DFT results

| compound | space group | case | theory | remark | calculated band-gap energy [eV] | experimental value |
|---|---|---|---|---|---|---|
| FGaHfN<sub>2</sub> | P-6m2 | - | DFT-PBE | - | 1.52 | - |
| LaO<sub>4</sub>Ta | C2/c | lattice parameters set to YTaO<sub>4</sub> values | DFT-PBE | - | 4.16 | - |
| I<sub>3</sub>P | - | nanosheet | DFT-PBE | - | 2.05 | - |
| Zr6CoAl2 | P-62m | +4.5% uniaxial strain along [11-20] | DFT-PBEsol | - | 0.00 | - |
| MgIn2H8 | P-3m1 | - | GW (G₀W₀@PBE) | - | 5.12 | - |
| L10 MnPd | - | applied [100]–[001] shear of +4.5% | DFT-PBE | - | 0.00 | - |
| Si<sub>2</sub>VZr | Pmc2<sub>1</sub> | lattice parameters set to ZrTiSi<sub>2</sub> values | DFT-PBEsol | - | 0.00 | - |
| AsBrCdZn | R3m | lattice parameters set to CdZnAsI values | r²SCAN0 | - | 0.84 | - |
| ordered Cd<sub>0.5</sub>Zn<sub>0.5</sub>S | P3m1 | +2% (0001) biaxial strain, out-of-plane dimension fixed | GLLB-SC | - | 2.65 | - |
| AlFeNSb | P3m1 | - | DFT (LDA) | - | 0.00 | - |
| MgGeO2 | Amm2 | - | HSE06@PBE | doubtful: the step to a band edge, which was taken from another method's bands, may not hold here | 1.84 | - |
| Ag<sub>2</sub>Li<sub>3</sub> | P4/mmm | - | DFT-PBEsol | - | 0.00 | - |
| BiSb<sub>3</sub>Se<sub>3</sub>Te<sub>3</sub> | R3m | - | PBE0 | - | 0.92 | - |
| N<sub>2</sub>W | P6<sub>3</sub>/mmc | under uniaxial strain of +2.4% in the [0001] direction, other dimensions fixed | PBE0@PBE | - | 2.32 | - |
| A15 AlNb<sub>3</sub> | - | - | optB88-vdW | - | 0.00 | band gap = 0 eV (a metal, no gap) |
| β-GaS | P6<sub>3</sub>/mmc | under biaxial strain of +3% in the (0001) plane | r²SCAN+D3(BJ) | - | 1.53 | unstrained GaS (P63/mmc): band gap = 2.5 eV |
| HgMnS<sub>2</sub> | P3m1 | - | DFT-r2SCAN | not the ground state | 0.18 | - |
| Al<sub>2</sub>GaN<sub>4</sub>Y | P3m1 | - | GW (G₀W₀@PBE) | - | 2.88 | - |
| WTe2 | R3m | - | GW (G₀W₀@PBE) | - | 1.15 | WTe2 (1T', 6-layer polytype): band gap = 0.06 eV (quantum spin Hall monolayer on bilayer graphene/6H-SiC, scanning tunneling spectroscopy) |
| B<sub>5</sub>InN<sub>6</sub> | Cm | - | DFT-PBE | - | 0.65 | - |
| O<sub>9</sub>Pb<sub>3</sub>Ti<sub>2</sub>Zr | P4mm | - | DFT (LDA) | - | 1.61 | - |
| GeO<sub>2</sub> | P4<sub>1</sub>2<sub>1</sub>2 | external pressure of 6 GPa | HSE06@PBE | - | 5.05 | GeO2 (rutile, P42/mnm) at ambient pressure: band gap = 4.68 eV (10 K, optical absorption) |
| GaP | R-3m | - | GW (G₀W₀@PBE) | - | 1.28 | GaP (phase not stated): band gap = 2.32 eV (77 K, indirect) |
| NbReS<sub>2</sub>Se<sub>2</sub> | P3m1 | - | vdW-DF-C09 | - | 0.00 | - |